LaVO4 in P21/c, Ru substituting for V, 1 in 4
functional: HSE06 hybrid DFT
calculated width of the largest electronic gap close to E_F: 2.092 eV
calculated HOMO-LUMO gap: 2.092 eV
net μ_spin per cell: 1 μ_B
largest atomic spin magnetic moment: 0.530 μ_B
experimental value: undoped LaVO4 (monoclinic monazite, P21/c): band gap 3.5 eV (powder)

Ba4P2S in I41/amd, neutral Ba vacancy, 28-atom cell
functional: HSE06 hybrid DFT
calculated width of the largest electronic gap close to E_F: 0.835 eV
calculated HOMO-LUMO gap: 0.222 eV
net μ_spin per cell: 2 μ_B